At the LDA level, the Li2PdIn (110) surface (space group F-43m, #216) (8.9 Å film) shows an E_vac − EF of 3.9 eV.
At the PBE level, NaLiCu2Hf4Se10 (space group Amm2) shows a ρ_calc of 6.315 g cm⁻³, an average nearest-neighbor distance of 2.606 angstrom, an a-axis length of 16.38 angstrom, a lattice parameter b of 3.795 angstrom, a lattice constant c of 14.05 angstrom and a mean separation ⟨d⟩ between sodium and its 6 closest neighbors of 3.118 angstrom.
At the r2SCAN level, sodium lanthanum oxide (space group R-3m, #166) shows an a-axis length of 3.662 angstrom, a lattice constant c of 16.55 angstrom, a ρ_calc of 5.025 g cm⁻³, an average nearest-neighbor distance of 2.484 angstrom and a minimum nearest-neighbour distance of 2.439 angstrom.
According to SCC-DFTB (tight binding), the silver (11-20) surface (space group R-3m, #166) (7.1 Å film) has a density of electronic states g(E) within roughly 0.2 eV on either side of the Fermi level of 0.385 states/eV per atom.
According to r2SCAN, a neutral O_i center in SnSi2Ge3 (space group P3m1, #156) (24-atom cell) has a maximum atomic displacement in the host lattice of 0.441 angstrom.
According to PBEsol, the InGaAlP3 (010) surface (space group Cm, #8) (7.9 Å film) has a CBM depth below vacuum of 4.2 eV.
According to MACE-MPA-0+D3(BJ) (machine-learned potential), B1 rubidium hydride has a V/N of 26 Å3/atom. In experiments on it, the volume is 27.50 Å³/atom (diffraction).
At the PET-OMAD-S (machine-learned potential) level, the (111) surface of In (space group Fm-3m) (8.3 Å film) shows a surface energy per unit area of 0.4 J m-2. Experimentally, In (phase not stated) has a mean surface energy of 0.674 J/m² (high temperature, printed temperature unit doubtful).
At the HSE06@PBE level, the ordered KCl0.5Br0.5 (10-10) surface (space group R-3m, #166) (5.1 Å film) shows a theoretical energy band gap of 5.0 eV.
According to r2SCAN, a (110) film of KHg2 (about 9 Å thick, with Au for the outermost Hg) has an E_vac − EF of 3.0 eV.
According to PBE, cubic Laves phase SrPd2 (space group Fd-3m) has a density of electronic states g(E) within roughly 0.4 eV on either side of the Fermi level of 0.441 states/eV per atom.
According to PBE, a neutral Al_Ti center (site 1 of 2) in Ti2TaRuAl8 (space group Amm2, #38) (36-atom cell) has a mean outward displacement of first-shell atoms from the defect site of -0.004 angstrom and a maximum atomic displacement in the host lattice of 0.064 angstrom.
According to PBE, Be2ZnCd3Te6 (space group P1) has a me* of 0.12 m₀.
According to PBE, a neutral In_Ga center (site 3 of 5) in InGa5N6 (space group Pm, #6) (24-atom cell, from the pure elements) has an E_form of 1.4 eV.
At the PBEsol level, a neutral V_W center in WRuN (space group P4/nmm, #129) (24-atom cell) shows a density of electronic states g(E) within roughly 0.4 eV on either side of the Fermi level of 0.523 states/eV per atom.
At the r²SCAN+D3(BJ)-ATM level, Rb2HfI6 (space group Fm-3m, #225) (remark: doubtful: it includes the strain energy of another functional's geometry) shows a ΔHf of -1.6 eV per atom.
At the SCAN level, the Ga2AlP2As (11-20) surface (space group P3m1, #156) (4.0 Å film) (remark: doubtful: it includes the strain energy of another functional's geometry) shows a surface energy per unit area of 0.7 J m-2.
According to rev-vdW-DF2, a neutral Te_Bi center in GeBiSbTe4 (space group R3m, #160) (28-atom cell) has a theoretical largest energy gap near the Fermi level of 0.224 eV and a theoretical energy of the lowest unoccupied state relative to the highest occupied state of 0.000 eV. Experimentally, undoped GeBiSbTe4 (trigonal, R-3m) has a band gap of 0.2 eV.
At the MACE-MPA-0 (machine-learned potential) level, LaYSb2 (space group R-3m, #166) (remark: without LO-TO splitting) shows a highest optical phonon frequency at Γ of 161 cm^-1.
At the PBE level, PtSn4 (space group Ccce, #68) (remark: doubtful) shows a density of electronic states g(E) within roughly 0.4 eV on either side of the Fermi level of 0.401 states/eV per atom.
According to PBE, a neutral Ti_Hf center in Ti3HfCN3 (space group R3m, #160) (32-atom cell) has a mean outward displacement of first-shell atoms from the defect site of -0.044 angstrom and a maximum atomic displacement in the host lattice of 0.046 angstrom.
According to HSE06@PBE, a neutral Ta-on-Al antisite in AlTaO4 (space group Pbcn) (48-atom cell) has a theoretical largest energy gap near the Fermi level of 3.808 eV and a theoretical energy of the lowest unoccupied state relative to the highest occupied state of 0.923 eV.
At the HSE06@PBE level, a sheet of BN (space group Fmm2) (2 layers) shows a theoretical smallest direct gap of 5.756 eV. Experiment gives BN (hexagonal layered, P63/mmc) a smallest direct gap of 6.36 eV (film, 300 K, photocurrent excitation spectroscopy).
According to PBE, a neutral V_Si center (site 2 of 2) in NbTi3Si4 (space group Pmmm, #47) (32-atom cell, from the pure elements) (remark: doubtful: it includes the strain energy of another functional's geometry) has an E_form of 1.9 eV.
According to PET-OMat-S+D3(BJ) (machine-learned potential), AlIn2GaAs4 (space group P-42m, #111) has a ΔHf of -0.2 eV per atom.
At the LDA level, the ordered HgS0.2Se0.8 (11-20) surface (space group R3m, #160) (4.3 Å film) shows a theoretical smallest direct gap of 1.128 eV.
According to PET-OMAD-S (machine-learned potential), PtPdSi2 (space group Pmn21, #31) has a bulk modulus B of 173 GPa.
At the PBEsol level, chalcopyrite copper indium diselenide shows an a-axis length of 5.758 angstrom, a lattice constant c of 11.59 angstrom, a ρ_calc of 5.814 g cm⁻³, an average nearest-neighbor distance of 2.447 angstrom and a minimum nearest-neighbour distance of 2.391 angstrom. In the lab, it shows a = 5.789, c = 11.612 Å (chalcopyrite, 298 K) and a density of 5.77 g/cm³ (chalcopyrite).
At the PBEsol level, the ordered Ta0.5Nb0.5C (10-10) surface (space group P-3m1, #164) (10.8 Å film) shows a density of electronic states g(E) within roughly 0.2 eV on either side of the Fermi level of 0.449 states/eV per atom.
At the PET-OMat-S (machine-learned potential) level, BaSrFe4P3Br3 (space group Amm2, #38) shows a ΔHf of -0.6 eV per atom.
At the r2SCAN level, D024 HfPd3 (space group P63/mmc) shows a density of electronic states g(E) within roughly 0.4 eV on either side of the Fermi level of 0.144 states/eV per atom.
According to LDA, a two-dimensional structure of CdI2-type iron(II) bromide (space group P-3m1, #164) (1 layer) has an E_vac − EF of 5.4 eV.